DFT results

| Crystal | Symmetry | experiment | Theory | Remark | Result |
|---|---|---|---|---|---|
| Nd3Ga3Ge2O10S3 | #190 | a = 10.016, c = 7.337 Å (hexagonal, single crystal) | BEEF-vdW | - | lattice parameter a 10.206 Å; lattice parameter c 7.430 Å |
| KAg2SbS4 | I-42m | a = 6.886, c = 8.438 Å (crystal structure determination) | SCAN | - | lattice parameter a 6.826 Å; lattice parameter c 8.644 Å |
| beryllium telluride BeTe | #216 | a = 5.626 Å (sphalerite, 298 K) | vdW-DF-cx | - | lattice parameter a 5.639 Å |
| BiO(IO3) | #29 | a = 5.658, b = 11.039, c = 5.748 Å (296 K, diffraction, on the paper's own axes) | MS2 | - | lattice parameter a 5.628 Å; lattice parameter b 11.086 Å; lattice parameter c 5.710 Å |
| cerussite (PbCO3) | Pnma | a = 5.19 Å (oP20, on the paper's own axes) | PBEsol | - | lattice parameter a 6.093 Å; lattice parameter b 5.160 Å; lattice parameter c 8.488 Å |
| Tb3Fe5O12 | Ia-3d | a = 12.436 Å (garnet, 298 K) | HSE06+D3 | - | lattice parameter a 12.316 Å |
| SiP2O7 | Pa-3 | a = 7.46 Å (cubic high-temperature form, X-ray powder diffraction) | BEEF-vdW | - | lattice parameter a 7.719 Å |
| monoclinic TlGaSe2 | - | a = 10.772, b = 10.771, c = 15.636 Å (monoclinic layered, literature crystal structure, on the paper's own axes) | vdW-DF-cx | it relaxed far from the starting structure | lattice parameter a 10.754 Å; lattice parameter b 10.751 Å; lattice parameter c 15.587 Å; beta 103.82 deg |
| rock salt BaTe | - | a = 6.99 Å (rock-salt, 298 K) | RPBE | - | lattice parameter a 7.168 Å |
| cubic SrTiO3 | Pm-3m | a = 3.905 Å | PBE+D3 | - | lattice parameter a 3.910 Å |
| rock salt CaSe | - | a = 5.91 Å (host lattice for dilute Eu2+ doping) | PBE+D3 | - | lattice parameter a 5.870 Å |
| Sc5Pb3 | P63/mcm | a = 8.467, c = 6.158 Å (diffraction) | RPBE | - | lattice parameter a 8.647 Å; lattice parameter c 6.270 Å |